Calculated properties

Compound & Space group & Case & Theory & Average volume per atom [Å³ per atom] & lab value \\
\hline
UIr & No. 14 & +3% uniaxial strain along [010] & CHGNet 0.3.0 (machine-learned potential) & 20 & unstrained UIr (P21): volume = 20.57 Å³/atom (diffraction) \\
Mg3Zn3Se5Te & No. 156 & - & r2SCAN meta-GGA & 25 & - \\
C5H8NO3PS & No. 14 & at 3 GPa & HSE06+D3(BJ) & 9 & C5H8NO3PS (P21/c) at ambient pressure: volume = 10.47 Å³/atom (180 K, diffraction) \\
TaNi3AlGa & No. 25 & - & DFT (PBEsol) & 12 & - \\